Simulation summary

revPBE+D3(BJ) gives BiAgPCl [Pmn2$_1$, orthorhombic] (remark: doubtful: it includes the strain energy of another functional's geometry) a formation energy from the elements of -0.23 eV atom⁻¹. PBE+U predicts that V$_2$SrO$_4$ [Cmc2$_1$, orthorhombic] has a length of lattice vector a of 8.255 angstrom, a unit-cell parameter b of 19.43 angstrom and a c lattice constant of 5.405 angstrom. GGA-PBEsol gives ordered Mg$_{0.6}$Cd$_{0.4}$O [Immm, orthorhombic] a calculated direct gap E$_g$,dir of 1.880 eV. PET-OMAD-S (machine-learned potential) predicts that In$_2$NAs [P-4m2, tetragonal] has a formation energy from the elements of 0.08 eV atom⁻¹. GGA-PBE predicts that scandium orthoniobate (ScNbO$_4$) [P-4m2, tetragonal] has a calculated energy band gap of 1.80 eV. As measured, ScNbO4 (monoclinic wolframite-type, P2/c) has a band gap of 4.8 eV (powder, UV-vis diffuse reflectance). GGA-PBEsol gives a two-dimensional crystal of PtSn$_2$S$_4$Se$_2$ a calculated direct gap E$_g$,dir of 1.705 eV. PBE+D3(BJ) predicts that W$_3$NbS$_8$ [P-6m2, hexagonal] has a crystallographic density D$_x$ of 7.064 g/cc, an average distance from each atom to its closest neighbor of 2.421 angstrom, a length of lattice vector a of 3.188 angstrom, a c lattice constant of 24.07 angstrom and an average distance from the W site to its 6 nearest neighbors of 2.414 angstrom. r²SCAN predicts that IrPdGe [P4/nmm] has a V/N of 15.8 Å³/atom. GGA-PBEsol predicts that Ru2IrNi [Pmm2] has a density of states N(E) averaged over approximately E$_F$ ± 0.2 eV of 1.192 states/eV per atom and an average v$_F$ of 3.108 10⁵ m/s. GGA-PBE predicts that NbZrN$_2$ [P-6m2, hexagonal] (+1.2% [11-20] uniaxial strain) has a V/N of 11.4 Å³/atom. GGA-PBE gives TiSi$_2$O$_6$ [C2, monoclinic] ((100) plane strained biaxially by +1%) an orientationally averaged effective hole mass (harmonic average) of 3.024 mₑ, a strain energy per atom of 0.486 meV atom⁻¹ and an avg. in-plane stress (+ = tension) of 0.552 GPa. GGA-PBE gives Ga$_3$GdO$_6$ [C2/m, monoclinic] an average distance from the Gd site to its 4 nearest neighbors of 2.283 angstrom.